Simulation summary

* rutile NbO2, at 4 GPa: r2SCAN calculated band gap 0.00 eV [measured: NbO2 (I41/a) at ambient pressure: band gap = 0.88 eV]
* GaAl3O6 [R-3]: PBE calculated band gap 4.77 eV [measured: GaAl3O6 (alloy, R-3c): band gap = 7.88 eV (film, XPS energy-loss onset)]